First-principles data

Q: What does DFT (PBEsol) give for an ultrathin sheet of HfSSe?
A: The ionization energy is 5.67 eV.

Task: estimate the DFT (PBE) result for orthorhombic TaOS (#65) (under an applied pressure of 8 GPa).
Answer: density of states within about 0.2 eV of the Fermi level 0.478 states/eV per atom

Task: estimate the DFT (PBE) result for orthorhombic CdSn2O5 (#63).
Answer: lattice constant a 3.979 Å, lattice constant b 10.86 Å, lattice constant c 10.84 Å, density 6.094 g/cm³, mean distance to the nearest neighbour 2.077 Å and shortest distance from Cd to its first shell of neighbours 2.170 Å

Q: What does PET-OMAD-S (machine-learned potential) give for orthorhombic TiHf2Si6 (#21)?
A: The lowest optical phonon at the zone centre (negative if imaginary) is 89.44 cm⁻¹.

Q: What does DFT (PBE) give for tetragonal NiFe (#129) (optimized starting from the Cmma phase)?
A: The net magnetic moment is 1.55 μB/atom.
Measurements on Fe0.5Ni0.5 (alloy, Fm-3m) find a saturation moment per atom of 1.69 μB (experimental value quoted from Swartzendruber et al.).

Q: What does SevenNet-l3i5 (machine-learned potential) give for In2GaAl2P5 (R3m)?
A: The bulk modulus is 64 GPa.

Q: What does DFT (PBE) give for tetragonal WVO4 (#119) (under an applied pressure of 5 GPa)?
A: The calculated band gap is 0.00 eV.

Task: estimate the DFT (PBEsol) result for cubic ReO3 (biaxially strained by +0.5% in the (110) plane) (remark: doubtful).
Answer: density of states within about 0.2 eV of the Fermi level 0.223 states/eV per atom

Q: What does r2SCAN+rVV10 give for monoclinic HfSnSe4 (#10) (remark: doubtful: it includes the strain energy of another functional's geometry)?
A: The formation energy is -0.94 eV/atom.

Task: estimate the PET-MAD-S 1.6 (machine-learned potential) result for ZrTa2 (I4/mmm).
Answer: lowest optical phonon at the zone centre (negative if imaginary) 122.0 cm⁻¹

Task: estimate the hybrid DFT (HSE06) result for pyrite-type ZnSe2 (Pa-3).
Answer: calculated smallest direct gap 1.875 eV

Task: estimate the LAK result for rhombohedral ordered RuSn0.25Si0.75 (#146).
Answer: calculated band gap 0.17 eV

Q: What does SevenNet-0 (machine-learned potential) give for hexagonal ordered Ta0.5Nb0.5C (#174) (biaxially strained by +3% in the (0001) plane)?
A: The volume is 12.7 Å³/atom.

Task: estimate the DFT (PBE) result for tetragonal CaPd2Ge2 (#139) (biaxially strained by -1.5% in the (001) plane) (remark: doubtful).
Answer: energy relative to the unstrained cell 1.943 meV/atom

Q: What does DFT (r2SCAN) give for monoclinic Sc3Y2Al3N8 (#8) (biaxially strained by -2.4% in the (010) plane)?
A: The hole mass (harmonic mean over directions) is 0.567 m_e, the energy relative to the unstrained cell is 15.62 meV/atom and the mean in-plane stress, positive in tension is -9.430 GPa.

Task: estimate the DFT (LDA) result for orthorhombic NbW3S8 (#25).
Answer: density of states within about 0.4 eV of the Fermi level 0.230 states/eV per atom

Q: What does RPBE+D3 give for hexagonal BeCe2As2Te (#187)?
A: The largest spin moment on one atom is 0.920 μB.

Q: What does LAK give for ScTi4TaGa8 (C2/m) (remark: doubtful: it includes the strain energy of another functional's geometry)?
A: The formation energy is -0.43 eV/atom.

Task: estimate the DFT (PBE) result for hexagonal Mn3Co3AsP2 (#189).
Answer: lattice constant a 5.911 Å, lattice constant c 3.532 Å, density 7.435 g/cm³, mean distance to the nearest neighbour 2.306 Å, shortest distance from As to its first shell of neighbours 2.361 Å and longest distance from As to its first shell of neighbours 2.464 Å

Task: estimate the MEAM (force field) result for hcp Y (P63/mmc) (at 4.5 GPa).
Answer: volume 30.5 Å³/atom
Experiment gives Y (P63/mmc) at ambient pressure a volume of 33.79 Å³/atom (diffraction).

Task: estimate the rSCAN result for cubic Au2CoSn (#225).
Answer: density of states within about 0.2 eV of the Fermi level 0.513 states/eV per atom, mean Fermi velocity 5.116 10⁵ m/s, spin polarisation near the Fermi level -51.09 % and largest spin moment on one atom 2.058 μB

Task: estimate the DFT (PBE) result for MnP4 (I4/mmm) (started as I4/mmm) (remark: not the ground state).
Answer: volume 15.3 Å³/atom
Experiment gives MnP4 (P-1) a volume of 14.60 Å³/atom (diffraction).

Task: estimate the PET-MAD-S 1.6 (machine-learned potential) result for TiTaCu6 (Pmm2).
Answer: volume 12.8 Å³/atom

Q: What does DFT (PBE) give for TeSe5 (C2) (at 4.5 GPa)?
A: The lattice constant a is 6.907 Å, the lattice constant b is 3.966 Å, the lattice constant c is 10.59 Å, the density is 5.984 g/cm³, the mean distance to the nearest neighbour is 2.498 Å and the shortest distance from Se to its first shell of neighbours is 2.446 Å.